With DFT (LDA), we obtain for Co1 Cu1 (P$\bar{3}$m1) a magnetization M of 0.77 μB per atom. Calculations on Fe1 Ni1 (R$\bar{3}$m) with DFT (r2SCAN) yield a magnetization M of 1.72 μB per atom. As measured, Fe0.5Ni0.5 (alloy, Fm-3m) has a saturation moment per atom of 1.69 μB (experimental value quoted from Swartzendruber et al.). With DFT (PBE), we obtain for a sheet of CoCl2 (-0.75% uniaxial strain along a shortest lattice vector) a magnetization M of 1.00 μB per atom. Calculations on Cl6 Cs2 Pb1 V1 (Fm$\bar{3}$m) (in the Cs$_{2}$VPbBr$_{6}$ lattice) with hybrid DFT (HSE06) yield a magnetization M of 0.30 μB per atom. Calculations on Ni16 Si7 W6 (Fm$\bar{3}$m) with DFT (PBE) yield a magnetization M of 0.00 μB per atom. Calculations on Cr2 O9 Sr3 Ti1 (P$\bar{3}$m1) with DFT (r2SCAN) yield a magnetization M of 0.12 μB per atom. With DFT (LDA), we obtain for S8 Ti3 V1 (P2/m) a magnetization M of 0.01 μB per atom. With PBE+U, we obtain for Cu1 F12 Mn5 (Cmmm) a magnetization M of 0.22 μB per atom. With DFT (r2SCAN), we obtain for NaY2FeO6 (R-3) (+3% uniaxial strain along [0001]) a magnetization M of 0.30 μB per atom. With DFT (PBE), we obtain for B1 Co3 Cu1 Li2 (Fd$\bar{3}$m) a magnetization M of 0.36 μB per atom. Calculations on Br2 Fe2 O5 Sr3 (I4/mmm) with PBE+D2 yield a magnetization M of 0.67 μB per atom. With hybrid DFT (HSE06), we obtain for Cu3 O12 Ti4 Y1 (Im$\bar{3}$) a magnetization M of 0.10 μB per atom. With DFT (PBEsol), we obtain for LiCrMn3O8 (P-1) a magnetization M of 0.00 μB per atom. Calculations on Co2 Fe1 Ni1 (R$\bar{3}$m) with revPBE yield a magnetization M of 1.63 μB per atom. With TPSS, we obtain for Mn3AlC (Pm-3m) (spins ferromagnetic) a magnetization M of 0.79 μB per atom. When Mn3AlC (Pm-3m) is measured, the saturation moment per atom is 0.726 μB (powder, 77 K, Faraday balance). Calculations on FeCoB2 (Amm2) with rSCAN yield a magnetization M of 0.26 μB per atom. Calculations on a sheet of NiO (+2% biaxial strain in its plane) with PW91 yield a magnetization M of 0.62 μB per atom. Calculations on Cs1 F7 Mn1 Rb2 (P4/mbm) with PBE+U yield a magnetization M of 0.27 μB per atom. Calculations on Pb2TiTaO6 (P4/mmm) (-1% uniaxial strain along [100]) with DFT (PBE) (remark: doubtful) yield a magnetization M of 0.07 μB per atom. Calculations on a two-dimensional crystal of Ni1 Se1 with DFT (PBE) yield a magnetization M of 0.40 μB per atom. Calculations on Fe5Ni3Pt2 (R-3m) with DFT (r2SCAN) yield a magnetization M of 1.87 μB per atom. Calculations on B4 Fe3 La1 O12 (R32) ((0001)-plane biaxial strain: -0.75%) with DFT (r2SCAN) (remark: not the ground state) yield a magnetization M of 0.75 μB per atom. With DFT (PBEsol), we obtain for As2 Mn1 Pb1 (R3m) (at a pressure of 4 GPa) a magnetization M of 0.88 μB per atom. With DFT (PBE), we obtain for Ba1 O6 Ti3 (P4/mmm) a magnetization M of 0.18 μB per atom.